DFT results

r2SCAN predicts that the (100) surface of YTiSi (P4/nmm) (6.1 Å film) has a computed band gap of 0.00 eV.

PBEsol predicts that Zr<sub>Mn</sub> in manganese diboride (P6/mmm, no. 191) (sublattice concentration 1/8) has a density of states within about 0.4 eV of the Fermi level of 0.345 states/eV per atom, a spin polarisation near the Fermi level of -3.83 %, a net spin moment of the cell of 2.679 μB and a largest spin moment on one atom of 2.170 μB.

PET-OMat-S+D3(BJ) (machine-learned potential) gives Sb<sub>Se</sub> (site 3 of 3) in ordered MoS<sub>0.5</sub>Se<sub>1.5</sub> (P3m1, no. 156) (sublattice concentration 1/12) a substitution energy of 1.54 eV.

When LaTaO4 (Cmc21) is measured, the volume is 13.70 Å³/atom (diffraction). MACE-MPA-0 (machine-learned potential) gives lanthanum tantalate (P2/c, no. 13) a volume of 14.1 Å³ per atom.

PBEsol+D3(BJ) predicts that a free-standing 2D crystal of As<sub>2</sub>Sb<sub>2</sub>SeTe<sub>5</sub> (Pm, no. 6) (layer count 2) has a cleavage energy of 0.84 J/m².

PBE gives As substituting for Si (site 2 of 2) in Ge6Si (Cm) (1 in 6) a lattice constant a of 7.041 Å, a lattice constant b of 4.072 Å, a lattice constant c of 23.23 Å, a mean distance from the doped site to its 4 nearest neighbours of 2.558 Å and a change in volume per atom of 0.962 %.

r2SCAN gives Nb<sub>6</sub>B<sub>3</sub>C (Amm2, no. 38) a mean distance from C to its nearest neighbour of 1.777 Å.

PBEsol+D3(BJ) gives a (010)-oriented surface of Sn<sub>2</sub>Ge<sub>2</sub>C (Cm, no. 8) (3.9 Å thin film) an electron affinity of 3.94 eV.

AM05 predicts that Hf2Zr3VN6 (C2) has a density of states within about 0.4 eV of the Fermi level of 0.383 states/eV per atom.

r2SCAN gives NaLiAl<sub>2</sub>O<sub>4</sub> (C2/m, no. 12) (remark: doubtful) a hole mass (harmonic mean over directions) of 2.422 m_e.

PET-OMAD-S+D3(BJ) (machine-learned potential) predicts that Li<sub>4</sub>Zn<sub>3</sub>CdP<sub>4</sub> (P-43m, no. 215) has a bulk modulus of 75 GPa.

r2SCAN predicts that a neutral Cu vacancy in MgCu2 (Fd-3m) (24-atom cell) has a density of states within about 0.4 eV of the Fermi level of 0.361 states/eV per atom.

In experiments on bulk HfO2 (monoclinic, P21/c), the smallest direct gap is 5.61 eV (powder, 300 K, diffuse reflectance). HSE06@PBE predicts that a (100)-oriented surface of hafnium oxide (Pca2<sub>1</sub>, no. 29) (10.4 Å thin film) has a computed smallest direct gap of 5.978 eV.

PBEsol gives In4Ga2As3P3 (P1) (remark: doubtful: it relaxed to a cell whose proportions differ from the given one's by over 8%) a hole mass (harmonic mean over directions) of 0.050 m_e and an energy of mixing from In2GaP3 and In2GaAs3 in the Imm2 structure of 8.856 meV/atom.

LDA (VWN) predicts that the (100) surface of Hg2In (I4/mmm) (7.3 Å film) has a density of states within about 0.2 eV of the Fermi level of 0.493 states/eV per atom.

r2SCAN predicts that neutral V<sub>Si</sub> in palladium silicide (Pnma, no. 62) (24 atoms/cell) has a density of states within about 0.4 eV of the Fermi level of 0.270 states/eV per atom.

LDA gives a free-standing 2D crystal of ZrSSe (P3m1, no. 156) (layer count 5) (remark: doubtful) an ionization potential of 5.97 eV.

PBEsol gives Cs<sub>4</sub>H<sub>4</sub>Se<sub>3</sub>SO<sub>16</sub> (P1, no. 1) an energy of mixing from CsHSO4 and CsHSeO4 in the P21/c structure of 0.884 meV/atom.

PBE predicts that Mg<sub>2</sub>Y<sub>4</sub>Ni<sub>2</sub>CuAg (Amm2, no. 38) has a density of states within about 0.4 eV of the Fermi level of 0.790 states/eV per atom and an energy of mixing from MgY2NiAg and MgY2NiCu in the Cmmm structure of 2.848 meV/atom.

PBEsol predicts that Ba<sub>4</sub>Mg<sub>2</sub>In<sub>2</sub>SiGe<sub>3</sub> (Fmm2, no. 42) has a density of states within about 0.4 eV of the Fermi level of 0.482 states/eV per atom and an energy of mixing from Ba2MgInGe2 and Ba2MgInSi2 in the Pmm2 structure of 1.315 meV/atom.

SCAN gives neutral V<sub>Ga</sub> in InGa<sub>2</sub>As<sub>3</sub> (Cm, no. 8) (relative to the pure elements, supercell of 30 atoms) (remark: doubtful: it includes the strain energy of another functional's geometry) a defect formation energy of 3.88 eV.

PBEsol gives a (001)-oriented surface of TiNiSi<sub>2</sub> (Pmmn, no. 59) (14.5 Å thin film) a mean distance to the nearest neighbour of 2.356 Å, a distance between the film's outermost nuclei of 12.63 Å and a shortest distance between two atoms of 2.276 Å.

r2SCAN gives HfZr<sub>2</sub>N<sub>3</sub> (Immm, no. 71) a density of states within about 0.4 eV of the Fermi level of 0.309 states/eV per atom.

In experiments on NbPt2 (Immm), the volume is 15.60 Å³/atom (diffraction). MACE-MPA-0 (machine-learned potential) predicts that NbPt<sub>2</sub> (Immm, no. 71) has a volume of 16.3 Å³ per atom.